How well do first-principles methods describe Y2Cl3 (C2/m)?

Band gap: calculated: an optimally tuned hybrid with spin-orbit coupling 1.37 eV; DFT (r2SCAN) 0.89 eV; vdW-DF3-opt2 0.61 eV; r2SCAN+rVV10 0.83 eV; GW (G0W0 from HSE06) 1.66 eV; AM05 0.71 eV; HSE06@PBE 1.26 eV; DFT-PBE 0.74 eV; WC 0.67 eV; hybrid DFT (HSE06) 1.22 eV; G0W0 from r2SCAN 1.50 eV; r2SCAN+D4 0.87 eV | experiment: 1.14 eV (optical gap, at room temperature, from optical reflectance, on a pressed powder)